Simulation summary

We ran GGA-PBE on TaNb3W4Mo4 [Cm] (-3% uniaxial strain along [100]) and found that its volume is 16.4 Å³ per atom.
When ordered ZnS0.75Se0.25 [Pm] is calculated with GGA-PBEsol, the volume is 20.0 Å³ per atom.
We ran GGA-PBEsol on Ga4PbSi [R3m] and found that its volume is 20.8 Å³ per atom.
When NaYF2I2 [R3m] is calculated with optB88-vdW, the volume is 26.4 Å³ per atom.
We ran PET-MAD-S 1.6 (machine-learned potential) on SiGe [Pmma] and found that its volume is 21.4 Å³ per atom.
We ran PET-OMat-S (machine-learned potential) on HfTaTi2Si4 [Pmm2] and found that its volume is 15.9 Å³ per atom.
When Au3In4Sn2 [P-3m1] (ε_[0001] = +1.5%, uniaxial) is calculated with GGA-PBEsol, the volume is 23.8 Å³ per atom.
When BaHfN2 [R3m] is calculated with GGA-PBEsol, the volume is 19.4 Å³ per atom.
We ran GGA-PBE on HfZr3S8 [P-4m2] and found that its volume is 20.7 Å³ per atom.
When L11 NiCu ((0001) biaxial strain, ε = +1%) is calculated with EAM (force field), the volume is 11.6 Å³ per atom.
We ran GGA-PBEsol on AgLaO2 [P63/mmc] and found that its volume is 18.9 Å³ per atom.
When cubic titanium(IV) oxide [Fm-3m] is calculated with r2SCAN meta-GGA, the volume is 9.2 Å³ per atom. Experimentally, TiO2 (P42/mnm) has a volume of 10.41 Å³/atom (diffraction).
We ran GGA-PBE on KZnP [P63/mmc] ((0001) biaxial strain, ε = -1%) and found that its volume is 24.4 Å³ per atom. As measured, unstrained KZnP (P63/mmc) has a volume of 24.48 Å³/atom (diffraction).
When carbon dioxide [P3221] is calculated with r2SCAN meta-GGA, the volume is 7.2 Å³ per atom. As measured, CO2 (Pa-3) has a volume of 14.82 Å³/atom (150 K, diffraction).
We ran MACE-MPA-0 (machine-learned potential) on CSi3O8 [Cmmm] and found that its volume is 7.8 Å³ per atom.
When ScInGaN3 [Imm2] is calculated with PET-OMat-S (machine-learned potential), the volume is 14.1 Å³ per atom.